{"compound": "C5 Ta6", "space_group": "C2/m, no. 12", "method": "PET-OMat-S (machine-learned potential)", "remark": "without LO-TO splitting", "highest zone-center phonon [cm-1]": 700}
{"compound": "Ag5 Cu1 Sn2", "space_group": "Pmm2, no. 25", "system": "-3% equibiaxial strain in (100)", "method": "PBE", "volume [Å³/atom]": 18}
{"compound": "As1 Ga3 P1 Sb1", "space_group": "P3m1, no. 156", "method": "PET-OMat-S (machine-learned potential)", "lowest optical phonon at the zone centre (negative if imaginary) [cm⁻¹]": 44.75}
{"compound": "CaCdSn2", "space_group": "P4/mmm", "system": "+2.4% biaxial strain in the (001) plane, other dimensions held", "method": "PBE", "remark": "doubtful", "energy relative to the unstrained cell [meV/atom]": 7.878}
{"compound": "Mo1 S3 Se1 W1", "space_group": "P3m1, no. 156", "system": "-0.75% equibiaxial strain in (0001)", "method": "PET-OMAD-S+D3(BJ) (machine-learned potential)", "volume [Å³/atom]": 17}
{"compound": "Se2 W1", "system": "isolated sheet", "method": "AM05", "formation energy [eV/atom]": -0.5}
{"compound": "FeCoB2", "space_group": "I-4m2", "method": "PBEsol", "density of states within about 0.2 eV of the Fermi level [states/eV per atom]": 0.563, "spin polarisation near the Fermi level [%]": -43.19, "largest spin moment on one atom [μB]": 1.467}
{"compound": "Ni1 Se1 Te1", "space_group": "P3m1, no. 156", "system": "ε_[0001] = -1%, uniaxial", "method": "PBEsol", "lattice constant a [Å]": 3.703, "lattice constant c [Å]": 4.856, "density [g/cm³]": 7.637, "mean distance to the nearest neighbour [Å]": 2.457, "shortest distance from Se to its first shell of neighbours [Å]": 2.422, "longest distance from Se to its first shell of neighbours [Å]": 2.422, "lab value": "unstrained Ni1 Se1 Te1 (kitkaite, P-3m1): density 7.22 g/cm³ (calculated from X-ray cell)"}
{"compound": "ordered PtGe0.25Si0.75", "space_group": "Pm, no. 6", "system": "-3.6% equibiaxial strain in (100)", "method": "PW91+SOC", "density of states within about 0.2 eV of the Fermi level [states/eV per atom]": 0.287}
{"compound": "B4 ZnO", "method": "LDA", "volume [Å³/atom]": 12, "lab value": "volume 11.90 Å³/atom (293 K, diffraction)"}
{"compound": "Ga1 N4 Sc1 Y2", "space_group": "R-3m, no. 166", "system": "-4.5% [1-100] uniaxial strain, lateral dimensions fixed", "method": "PBEsol", "remark": "doubtful", "electron effective mass [m_e]": 0.27}
{"compound": "wurtzite AlP", "method": "SevenNet-l3i5+D3(BJ) (machine-learned potential)", "volume [Å³/atom]": 20}
{"compound": "Mo1 Se4 Sn1", "space_group": "P2/m, no. 10", "method": "MACE-MPA-0 (machine-learned potential)", "remark": "doubtful: it includes the strain energy of another functional's geometry", "formation energy [eV/atom]": -0.3}
{"compound": "HfZrN2", "space_group": "P-3m1", "system": "on the lattice of HfMoN2", "method": "PBEsol", "calculated band gap [eV]": 0.0}
{"compound": "4H-Si", "space_group": "P6_3/mmc, no. 194", "method": "PET-OMAD-S (machine-learned potential)", "elastic constant C44 [GPa]": 43.00, "Poisson's ratio (Hill average)": 0.261, "Vickers hardness (empirical estimate) [GPa]": 7.496, "longitudinal speed of sound in a polycrystal [km/s]": 8.121, "transverse speed of sound in a polycrystal [km/s]": 4.619, "elastic Debye temperature [K]": 562.8, "lab value": "Si (Fd-3m): Poisson's ratio 0.23 (substrate), longitudinal speed of sound 9 km/s (293 K), transverse speed of sound 5420 m/s (average value); Si (diamond, Fd-3m): Knoop hardness 1150 kgf/mm² (300 K); Si (phase not stated): Debye temperature 645 K (low temperature limit)"}
{"compound": "MgCdSe2", "space_group": "Amm2", "method": "HSE06@PBE", "calculated band gap [eV]": 2.3}
{"compound": "Ag2 F4 Mn1", "space_group": "I4/mmm, no. 139", "system": "fixed K2MnF4 cell", "method": "PBEsol", "largest spin moment on one atom [μB]": 4.341}
{"compound": "C3 N5 Ta8", "space_group": "Pmm2, no. 25", "system": "Pmm2 ordering, 46% unlike pairs", "method": "PBE", "formation energy [eV/atom]": -0.8}
{"compound": "Ba2 Mg1 Te3", "space_group": "P-6, no. 174", "method": "PBE", "hole mass (harmonic mean over directions) [m_e]": 0.879}
{"compound": "La3FeAl2O9", "space_group": "P4/mmm", "method": "LDA", "remark": "doubtful: it includes the strain energy of another functional's geometry", "formation energy [eV/atom]": -3.4}
{"compound": "zinc blende Si0.5Ge0.5", "method": "GFN1-xTB (tight binding)", "volume [Å³/atom]": 23}
{"compound": "SnGe", "space_group": "P63mc", "system": "at 4.5 GPa", "method": "PBE", "density [g/cm³]": 5.753, "mean distance to the nearest neighbour [Å]": 2.615, "shortest distance from Sn to another atom [Å]": 2.615}
{"compound": "Ca1 Sn1 Tl2", "space_group": "P4/mmm, no. 123", "method": "PET-OMAD-S (machine-learned potential)", "remark": "without LO-TO splitting", "highest zone-center phonon [cm-1]": 160}
{"compound": "tetragonal perovskite KNbO3", "system": "+0.75% equibiaxial strain in (001)", "method": "LDA", "strain normal to the (001) plane [%]": -0.560}